aluminum nitride in F-43m / the RPA on the bulk modulus (on r2SCAN's orbitals) / B_RPA 207 GPa [lab value: AlN (P63mc): bulk modulus 205 GPa]
Ag2GaAlTe4 in I-4 / the RPA on the bulk modulus (on r2SCAN's orbitals) / B_RPA 49 GPa
TaReB in P-62m / the RPA on the bulk modulus (on r2SCAN's orbitals) / B_RPA 320 GPa
NiCuCd2Zn2 in P4mm / the RPA on the bulk modulus (on r2SCAN's orbitals) / B_RPA 95 GPa
Ti2NbAl in Cmcm / the RPA on the bulk modulus (on r2SCAN's orbitals) / B_RPA 131 GPa
ZrTcBN in Cmcm / the RPA on the bulk modulus (on r2SCAN's orbitals) / B_RPA 311 GPa
MoReOs8 in Amm2 / the RPA on the bulk modulus (on r2SCAN's orbitals) / B_RPA 403 GPa
B6P in R-3m / the RPA on the bulk modulus (on r2SCAN's orbitals) / B_RPA 207 GPa [lab value: bulk modulus 192 GPa (rhombohedral, alpha-boron related, powder, 300 K, synchrotron X-ray diffraction in diamond anvil cell)]